DFT results

PBEsol gives the (10-10) wurtzite MgTe surface (No. 186) (4.0-Å-thick slab) an electron affinity of 3.0 eV.
HSE06@PBE predicts that the (010) Al2 As2 Ga1 P1 surface (No. 44) (18.0-Å-thick slab) has a calculated band gap of 1.7 eV.
PET-MAD-S 1.6 (machine-learned potential) gives the (111) Mo surface (8.1-Å-thick slab) a surface energy of 3.3 J/m². Measurements on Mo (bcc, Im-3m) find a mean surface energy of 2.2 J/m².
SevenNet-0 (machine-learned potential) gives C1 Ge3 Si6 (No. 8) a volume of 19 Å³ per atom.
PBE predicts that C1 Nb1 (No. 139) ((001) biaxial strain, ε∥ = +0.75%) has a density of states within about 0.4 eV of the Fermi level of 0.379 states/eV per atom.
PBE gives Ce3 O8 Zr1 (No. 221) a mean electron mass of 6.24 electron masses.
PBE gives the (001) Os1 Se2 surface (No. 205) (8.9-Å-thick slab) an electron affinity of 4.4 eV.
PBEsol gives substitutional Cd on the Mg site (Cd_{Mg}) in H3 Mg3 N1 (No. 221) (substituted fraction x = 1/12) a substitution energy of 2.2 eV.
PW91 gives the (11-20) Co1 Cu2 surface (No. 164) (6.2-Å-thick slab) a net moment of 0.5 μB per atom.
PBE gives the (100) Fe1 La1 Pt1 Si2 surface (No. 119) (6.1-Å-thick slab) (remark: doubtful) a density of states within about 0.2 eV of the Fermi level of 0.966 states/eV per atom.
PBE gives substitutional Sb on the Te site (Sb_{Te}) in a sheet of Mo1 Te2 (4.17% Sb doping) a height between the outermost atoms of 3.775 Å, a mean distance from the doped site to its 3 nearest neighbours of 2.790 Å and a change in area per atom of -0.482 %.
PBEsol+D3(BJ) gives an atomically thin sheet of ordered InSe0.75S0.25 (No. 8) (1-layer) (remark: doubtful) an ionization potential of 6.1 eV.
PBE predicts that Cu1 O1 Sc1 Te1 (No. 25) has a lattice constant a of 3.957 Å, a lattice constant b of 4.109 Å and a lattice constant c of 4.585 Å.
PET-OMAD-S (machine-learned potential) predicts that neutral antisite W on the Ge sublattice (W_{Ge}) (next to 5 Ge, 3 Mo and 2 W) in Ge6 Mo2 W1 (No. 12) (27-atom supercell, elemental reference states) has a defect formation energy of 2.2 eV.
PBE predicts that CaAl2Si2-type BaCd2As2 (No. 164) has a calculated band gap of 0.2 eV. Experiment gives BaCd2As2 (P-3m1) a band gap of 0.73 eV (powder, photoluminescence).
PBEsol predicts that the (010) Ta1 Ti1 surface (No. 65) (11.5-Å-thick slab) has a mean distance to the nearest neighbour of 2.722 Å, a distance between the film's outermost nuclei of 9.055 Å and a shortest distance between two atoms of 2.701 Å.